DFT results

AlB2-type YSi2 by GGA-PBEsol => atomic volume 18.6 Å³/atom; vs expt.: volume = 17.53 Å³/atom (diffraction)
AgZn2BO4 (I-42m) by HSE => calculated bandgap 2.15 eV
natisite-type TiLi2SiO5, (100)-oriented surface by r2SCAN+rVV10 => ionization potential (semilocal DFT) 6.41 eV, semilocal EA 2.56 eV
Y2Pd4Zn3 (Cmce), (100) surface by r²SCAN => surface energy σ 1.42 J/m^2
Co4Fe5Ge (No. 12) by r²SCAN => net spin moment 2.06 μ_B/atom
Ti15RhPb16O48 (No. 107) by r²SCAN => atomic volume 13.0 Å³/atom
AlZr3N2 (P63/mmc), (10-10) surface by r²SCAN (remark: on (10−10), next to Al and Zr) => EFS(H2 dissociation, adjacent fragments, r²SCAN) -1.98 eV
Nb3NaO8 (No. 14) by r²SCAN => ρ_calc 4.87 g/cm3, energy relative to the most stable decomposition products -14 meV per atom, cohesion energy 6.44 eV/atom